HSE12s run on CaNiO3 in Pm-3m (remark: without LO-TO splitting) finished: highest phonon wavenumber at q = 0 (without LO–TO splitting) = 590 1/cm
PBEsol run on rhombohedral CrNa2O4 in R-3, rhombohedral, -0.5% (0001) biaxial strain (remark: without LO-TO splitting) finished: highest phonon wavenumber at q = 0 (without LO–TO splitting) = 958 1/cm
LDA run on tetragonal TlLi2AsS4 in I-42m, tetragonal (remark: without LO-TO splitting) finished: highest phonon wavenumber at q = 0 (without LO–TO splitting) = 396 1/cm
MACE-MPA-0+D3(BJ) (machine-learned potential) run on monoclinic AuLaSe2 in Pc, monoclinic (remark: without LO-TO splitting) finished: highest phonon wavenumber at q = 0 (without LO–TO splitting) = 249 1/cm
EAM (force field) run on TaW5Mo in Fmm2 (remark: without LO-TO splitting) finished: highest phonon wavenumber at q = 0 (without LO–TO splitting) = 254 1/cm
PBEsol run on monoclinic NbHfCdC in P2/m, monoclinic (remark: without LO-TO splitting) finished: highest phonon wavenumber at q = 0 (without LO–TO splitting) = 657 1/cm
AM05 run on Ca2ZnGe in Fm-3m (remark: without LO-TO splitting) finished: highest phonon wavenumber at q = 0 (without LO–TO splitting) = 195 1/cm
MACE-MPA-0 (machine-learned potential) run on trigonal Ni12Zr2Si7 in P-3, trigonal (remark: without LO-TO splitting) finished: highest phonon wavenumber at q = 0 (without LO–TO splitting) = 355 1/cm
PET-OMAD-S (machine-learned potential) run on monoclinic W2Ca2N5 in C2/m, monoclinic (remark: without LO-TO splitting) finished: highest phonon wavenumber at q = 0 (without LO–TO splitting) = 942 1/cm
PET-OMAD-S (machine-learned potential) run on Mg6ZnAl in P4/mmm (remark: without LO-TO splitting) finished: highest phonon wavenumber at q = 0 (without LO–TO splitting) = 272 1/cm
SevenNet-0 (machine-learned potential) run on MnIr2Al4 in R-3m (remark: without LO-TO splitting) finished: highest phonon wavenumber at q = 0 (without LO–TO splitting) = 307 1/cm
PET-OMat-S (machine-learned potential) run on rhombohedral ZnPb3STe3 in R3m, rhombohedral (remark: without LO-TO splitting) finished: highest phonon wavenumber at q = 0 (without LO–TO splitting) = 284 1/cm
PBEsol run on tetragonal HfSiSe in P4/nmm, tetragonal, +2% equibiaxial strain in (100), other strain components zero (remark: without LO-TO splitting) finished: highest phonon wavenumber at q = 0 (without LO–TO splitting) = 318 1/cm
r2SCAN run on tetragonal Mn5WHf4 in P4/mmm, tetragonal (remark: doubtful; without LO-TO splitting) finished: highest phonon wavenumber at q = 0 (without LO–TO splitting) = 314 1/cm
MACE-MPA-0 (machine-learned potential) run on monoclinic UCs2O2Br4 in C2/m, monoclinic (remark: without LO-TO splitting) finished: highest phonon wavenumber at q = 0 (without LO–TO splitting) = 921 1/cm
PET-OMat-S (machine-learned potential) run on rhombohedral Mn2Ba6N6O in R-3, rhombohedral (remark: without LO-TO splitting) finished: highest phonon wavenumber at q = 0 (without LO–TO splitting) = 730 1/cm
PBEsol run on hexagonal AlCo3Sc2 in P6_3/mmc, hexagonal (remark: without LO-TO splitting) finished: highest phonon wavenumber at q = 0 (without LO–TO splitting) = 393 1/cm
PBEsol run on tetragonal ReRbO4 in I4_1/a, tetragonal, +3% (100) biaxial strain (remark: without LO-TO splitting) finished: highest phonon wavenumber at q = 0 (without LO–TO splitting) = 978 1/cm
PBEsol run on orthorhombic SnV2Nb in Ama2, orthorhombic (remark: without LO-TO splitting) finished: highest phonon wavenumber at q = 0 (without LO–TO splitting) = 247 1/cm
HSE06 run on rhombohedral Al13C2 in R-3m, rhombohedral (remark: without LO-TO splitting) finished: highest phonon wavenumber at q = 0 (without LO–TO splitting) = 853 1/cm
PBEsol run on hexagonal SrCsSb in P6_3/mmc, hexagonal (remark: without LO-TO splitting) finished: highest phonon wavenumber at q = 0 (without LO–TO splitting) = 108 1/cm
rVV10 run on monoclinic C2H2N6O4 in P2_1/c, monoclinic (remark: without LO-TO splitting) finished: highest phonon wavenumber at q = 0 (without LO–TO splitting) = 3105 1/cm
vdW-DF3-opt1 run on cubic AlZnCoRh in F-43m, cubic (remark: without LO-TO splitting) finished: highest phonon wavenumber at q = 0 (without LO–TO splitting) = 320 1/cm
BEEF-vdW run on orthorhombic CS2 in Cmce, orthorhombic (remark: without LO-TO splitting) finished: highest phonon wavenumber at q = 0 (without LO–TO splitting) = 1537 1/cm [lab value: highest zone-centre phonon 1530 cm⁻¹ (ATR infrared)]